Calculated properties

NiPdSi2 (P21/m) by r2SCAN => resistivity at 300 K 16 μΩ cm
Li5Ni2Fe5O12 (lithium nickel iron oxide) (No. 5) by r2SCAN+U => net magnetic moment 0.0 μB per atom
Ba-Bi compound Ba2Bi3 (No. 71) by r2SCAN+rVV10 => volume 39 Å³ per atom [lab value: volume = 38.43 Å³/atom (293 K, diffraction)]
PbGe3 (lead germanide) (No. 115) by r2SCAN+rVV10 => formation energy 0.2 eV per atom